SnO2 (001) surface in Pnma, thickness t = 5.6 Å
functional: HSE06 hybrid DFT
calculated direct gap Eg,dir: 3.119 eV
lab value: bulk SnO2 (P42/mnm): band gap = 3.6 eV (300 K, optical)

Pd13Te3 in Fd-3m, P_Te defect (site 1 of 2), on 1 of 6 sublattice sites
functional: PET-MAD-S 1.6 (machine-learned potential)
substitution energy E_sub: -0.9 eV

stannite Cu2CdSnS4, Fe_Cu defect, on 1 of 8 sublattice sites
functional: r2SCAN meta-GGA
substitution energy E_sub: 0.5 eV

Y2CBr2 in R-3m, two-dimensional crystal, 1L nanosheet
functional: r2SCAN+D3(BJ)-ATM
E_vac − E_CBM: 4.7 eV

rock-salt PbTe in Fm-3m, Rh substituting for Pb, 1 in 16
functional: r2SCAN meta-GGA
total magnetic moment per cell: 1 Bohr magnetons
largest atomic spin magnetic moment: 0.550 Bohr magnetons

CdSnBi2 in I-42d, neutral Cd vacancy, 32-atom cell, from the pure elements
functional: DFT-LDA
remark: doubtful: it includes the strain energy of another functional's geometry
ΔEf: 0.8 eV

ordered CsCl0.75Br0.25 in I4/mmm
functional: HLE17
remark: doubtful
directionally averaged hole effective mass (harmonic mean): 2.473 mₑ

TiFeAs in P-62m
functional: DFT (PBEsol)
volume: 13 Å³/atom

ordered Mo2.5W0.5Si in P-4m2
functional: PET-OMat-S (machine-learned potential)
transverse acoustic velocity vT in polycrystalline form: 3.665 km s⁻¹
Debye temperature derived from elastic moduli: 494.3 K

Ag2SiTe3 (010) surface in Cmc21, thickness t = 3.8 Å
functional: r2SCAN meta-GGA
ionisation energy: 5.3 eV

Sn3S4Se2 in R3, two-dimensional crystal, 1L nanosheet
functional: rVV10
remark: doubtful
E_vac − E_CBM: 5.4 eV

Sc2CoAl4Ge2 in I4/mmm, In_Ge defect, on 1 of 8 sublattice sites
functional: r2SCAN+rVV10
substitution energy E_sub: 1.0 eV

TiTaAl2 in P4/mmm, neutral Vac_Ta defect, 32-atom supercell
functional: HSE06 hybrid DFT
N(E) within ~0.4 eV of EF: 0.463 states/eV per atom

ScIn2Ga2N5 in R3m, neutral F_i defect, 30-atom supercell
functional: HSE06 hybrid DFT
calculated width of the largest electronic gap close to EF: 1.849 eV
calculated occupied-unoccupied gap: 0.000 eV

Mn2ZrGe2 (100) surface in I4/mmm, thickness t = 5.6 Å
functional: HSE06 hybrid DFT
near-EF spin polarization: -42.66 %
largest atomic spin magnetic moment: 4.195 Bohr magnetons

CuC2N3 in Cmcm, Pd_Cu defect, on 1 of 6 sublattice sites
functional: HSE06+D3(BJ)
calculated occupied-unoccupied gap: 1.900 eV

LaAlTa2O8 in Cm, F substituting for O (site 4 of 8), 6.25% F
functional: DFT (PBEsol)
remark: doubtful
total magnetic moment per cell: 0.333 Bohr magnetons
largest atomic spin magnetic moment: 0.050 Bohr magnetons

Fe2CoNi3 (010) surface in Cmmm, thickness t = 20.9 Å
functional: r2SCAN+rVV10
net magnetization: 1.7 Bohr magnetons per atom

CoPtNi2 in I4/mmm, Fe_Co defect, on 1 of 8 sublattice sites
functional: MS0
N(E) within ~0.4 eV of EF: 0.725 states/eV per atom
near-EF spin polarization: -56.47 %
total magnetic moment per cell: 33.77 Bohr magnetons
largest atomic spin magnetic moment: 3.169 Bohr magnetons

In3Al3P2As4 in C222, neutral As_Al defect (next to 4 As), 24-atom supercell
functional: r2SCAN meta-GGA
average outward displacement of the defect's nearest neighbors: 0.131 Å
maximum host-atom displacement Δr_max: 0.149 Å

CdZn3Sn2O8 in R-3m
functional: HSE06 hybrid DFT
calculated width of the largest electronic gap close to EF: 2.006 eV
calculated occupied-unoccupied gap: 2.006 eV

Pd6AlSn2 in P-62m
functional: r2SCAN meta-GGA
volume: 16 Å³/atom

NiTi2O5 (001) surface in Cmcm, thickness t = 14.8 Å
functional: r2SCAN meta-GGA
γ_surf: 1.4 J/m2

Sc2BiSbTe6 in Cm, two-dimensional crystal, 2-layer slab
functional: HSE06+D3
calculated Eg: 1.2 eV